Calculated properties

Within G0W0@PBE, orthorhombic LaScO<sub>3</sub> (r²SCAN-relaxed geometry) is found to have a calculated minimum vertical gap between the valence and conduction bands of 6.28 eV. Measurements on LaScO3 (Pnma) find a band gap of 6.0 eV (onset of optical conductivity).

Mn<sub>3</sub>SiS<sub>2</sub>F<sub>6</sub> [#5] was studied in r2SCAN+U, where its magnetic moment per atom equals 0.00 Bohr magnetons per atom.

MoRhPt [#44] was studied in r2SCAN meta-GGA, where its EFG asymmetry parameter η at the Mo site equals 0.06.

Within r2SCAN+rVV10 with HSE06 band edges, BiCuS<sub>2</sub>(001) covered by AlTi<sub>4</sub>N<sub>3</sub>(0001) (remark: this method failed a lab check: a barrier's change between two metals on one substrate) is found to have an n-type SBH of -0.02 eV.

Nb on Mo's site in Bi10Mo3O24 [C2] (site 4c at 0.13 0.96 0.93, in the growth that favours it most) was studied in r2SCAN with HSE06 band edges, where its ΔH<sub>f</sub> (E<sub>F</sub> = E<sub>VBM</sub> + E<sub>g</sub>/2) equals 0.24 eV.

C7H6HgI2N2 [P21/c] was studied in r2SCAN+rVV10, where its zz component of the Hg electric-field-gradient tensor in its principal axis system equals 34.4 ×10²¹ V/m², its EFG asymmetry parameter η at the Hg site equals 0.55, its Hg quadrupolar coupling magnitude equals 322 MHz and its maximum mercury nuclear quadrupole resonance (NQR) frequency equals 169 MHz.

Sc<sub>2</sub>(SO<sub>3</sub>)<sub>3</sub> [#176] was studied in r2SCAN meta-GGA, where its e⁻ polaron eff. mass equals 5.9 m_e.

Within r2SCAN meta-GGA, CoPd<sub>6</sub>Zn<sub>5</sub> [#71] is found to have a zz component of the Co electric-field-gradient tensor in its principal axis system of 3.29 ×10²¹ V/m², an EFG asymmetry parameter η at the Co site of 0.45, a Co quadrupolar coupling magnitude of 33.4 MHz and a maximum cobalt nuclear quadrupole resonance (NQR) frequency of 7.00 MHz.

Ba<sub>2</sub>Pt<sub>6</sub>GeB [#166] was studied in r2SCAN meta-GGA, where its zz component of the Pt electric-field-gradient tensor in its principal axis system equals -18.5 ×10²¹ V/m² and its EFG asymmetry parameter η at the Pt site equals 0.16.

TiIrAl<sub>3</sub> [#221] was studied in r2SCAN meta-GGA (remark: With all its spins parallel, the crystal lies 34 meV per spin above this order in r2SCAN, which is far more than in the model. So its spins don't follow the model, and none of these values can be relied on), where its antiferromagnetic ordering temperature equals 90 K, its T<sub>MF</sub> equals 111 K, its paramagnetic Curie temperature θ<sub>p</sub> equals 49 K, its magnon band width equals 145 meV and its speed of the fastest magnons equals 39 km/s.

Electrons in CaB12H12 [C2/c] was studied in HSE06 + SOC, where its Seebeck coefficient α for a doping density of 1e+21/cm³ at 600 K equals -50 μV/K.

Substitutional praseodymium on the potassium site (Pr<sub>K</sub>) in KBOF<sub>2</sub> [#14] (Wyckoff 4e, fractional coordinates (0.35, 0.72, 0.85), defect formation energy minimized over allowed chemical potentials) was studied in r2SCAN with HSE06 band edges (remark: further charges may be stable), where its ΔH<sub>f</sub> (E<sub>F</sub> = E<sub>VBM</sub> + E<sub>g</sub>/2) equals 1.78 eV.

Within r2SCAN meta-GGA, CaYPt<sub>4</sub> [#216] is found to have a zz component of the Pt electric-field-gradient tensor in its principal axis system of -23.8 ×10²¹ V/m² and an EFG asymmetry parameter η at the Pt site of 0.00.

NiRhAu<sub>2</sub> [#99] was studied in r2SCAN + SOC, where its m<sub>orb</sub>(Rh) for M ∥ c equals 0.069 Bohr magnetons and its orbital moment per Rh atom (M ∥ a) equals 0.063 Bohr magnetons.

Within r2SCAN+rVV10, Mg<sub>3</sub>Ga<sub>2</sub>Se<sub>6</sub> [#146] is found to have a square root of the per-axis mean-square displacement (MSD) of Mg at 0 K of 0.061 Å, a square root of the per-axis mean-square displacement (MSD) of Ga at 0 K of 0.046 Å and a square root of the per-axis mean-square displacement (MSD) of Se at 0 K of 0.046 Å.

Pu<sub>2</sub>Cl<sub>2</sub>F<sub>3</sub> [#12] was studied in r2SCAN shifted to the HSE06 gap, where its refractive index at a wavelength of 589 nm equals 2.00.

Within r2SCAN meta-GGA, recoil-free γ-ray resonance absorption by gold-197 in Pd<sub>3</sub>Cu<sub>2</sub>Au<sub>2</sub> [#12] is found to have a gold quadrupole splitting Δ of -0.26 mm/s, a zz component of the Au electric-field-gradient tensor in its principal axis system of -2.46 ×10²¹ V/m² and an EFG asymmetry parameter η at the Au site of 0.29.

Cu<sub>2</sub>O(110) with an InAs(110) overlayer was studied in r2SCAN+rVV10, where its dipole-induced potential shift at the interface equals 0.18 eV.

Within r2SCAN+rVV10, NpNCl [#166] is found to have a V/N of 19.8 Å³ per atom.

Cs2LiMnBr6 [P-3m1] was studied in HSE06 hybrid DFT, where its size of the largest magnetic moment inside any manganese atomic sphere equals 4.18 Bohr magnetons.

Within r2SCAN + SOC, Fe<sub>2</sub>Ni<sub>6</sub>Ge [#12] is found to have a Fe orbital moment for magnetization along the b axis of 0.054 Bohr magnetons and a m<sub>orb</sub>(Fe) for M ∥ [0.91 0 1] of 0.053 Bohr magnetons.

Within r2SCAN+rVV10, AuGe<sub>2</sub>Te<sub>2</sub> [#15] is found to have a zz component of the Au electric-field-gradient tensor in its principal axis system of -8.47 ×10²¹ V/m², an EFG asymmetry parameter η at the Au site of 0.79, an Au quadrupolar coupling magnitude of 112 MHz and a maximum gold nuclear quadrupole resonance (NQR) frequency of 61.5 MHz.

Within r2SCAN with HSE06 band edges, V on Hf's site in Hf3GeO8 [I-42m] (site 4d at 0 0.5 0.25) is found to have an ε(0/+1) − E<sub>v</sub> of 2.60 eV, a donor ionization energy (0/+1) of 3.79 eV, an acceptor ionization energy (-1/0) of 3.19 eV, an E<sub>c</sub> − ε(-1/0) of 3.19 eV, an ε(-2/-1) − E<sub>v</sub> of 5.03 eV and an E<sub>c</sub> − ε(-2/-1) of 1.35 eV.

Cu2AuF8 [P-1] was studied in r2SCAN+U+rVV10, where its Cu 3d partial density of states at the Fermi level per eV per Cu atom equals 1.89, its Au 5d partial density of states at the Fermi level per eV per Au atom equals 0.36 and its F 2p partial density of states at the Fermi level per eV per F atom equals 0.36.

An actinium monovacancy (V<sub>Ac</sub>) in AcSF [#129] was studied in HSE06 hybrid DFT (remark: further charges may be stable), where its ε(+1/+3) − E<sub>v</sub> equals 0.53 eV.

Within r2SCAN + SOC, Ruddlesden-Popper Sr<sub>3</sub>Mn<sub>2</sub>O<sub>7</sub> is found to have a m<sub>orb</sub>(Mn) for M ∥ c of -0.016 Bohr magnetons and an orbital magnetic moment of manganese with spins along [110] of -0.014 Bohr magnetons.

Pt<sub>2</sub>CuSn<sub>4</sub> [#166] was studied in r2SCAN meta-GGA, where its zz component of the Pt electric-field-gradient tensor in its principal axis system equals -3.55 ×10²¹ V/m² and its EFG asymmetry parameter η at the Pt site equals 0.00.

Within r2SCAN with HSE06 band edges, substitutional praseodymium on the calcium site (Pr<sub>Ca</sub>) in langasite-type Ca<sub>3</sub>Al<sub>3</sub>NbSi<sub>2</sub>O<sub>14</sub> (remark: further charges may be stable; 4f levels left out) is found to have a donor ionization energy (0/+1) of 1.23 eV.

Within r2SCAN meta-GGA, Ca<sub>8</sub>AuZn<sub>2</sub> [#12] is found to have a plasma energy ħω_p of 1.93 eV, a root mean square (RMS) electron velocity on the Fermi surface of 2.39 ×10⁵ m/s, a ρ<sub>0λ</sub> product of 34.3 ×10⁻¹⁶ Ω m², a plasma frequency along the direction where it is lowest of 1.70 eV, an ω<sub>p</sub>,max of 2.13 eV and a product of resistivity and electron mean free path along the most favourable axis of 29.4 ×10⁻¹⁶ Ω m².

Substitutional vanadium on the bismuth site in Bi<sub>2</sub>O<sub>2</sub>(SeO<sub>4</sub>) [#68] (at the chemical potentials of the host's decomposition phases) was studied in r2SCAN with HSE06 band edges, where its ΔH<sub>f</sub> (E<sub>F</sub> = E<sub>VBM</sub> + E<sub>g</sub>/2) equals 1.64 eV.

SrIrIn<sub>2</sub> [#63] was studied in r2SCAN meta-GGA, where its zz component of the Ir electric-field-gradient tensor in its principal axis system equals 13.8 ×10²¹ V/m² and its EFG asymmetry parameter η at the Ir site equals 0.38.

Sr2VO4 [C2/m] was studied in r2SCAN+U, where its V/N equals 13.2 Å³ per atom. Experimentally, Sr2VO4 (I4/mmm) has a volume of 13.22 Å³/atom (diffraction).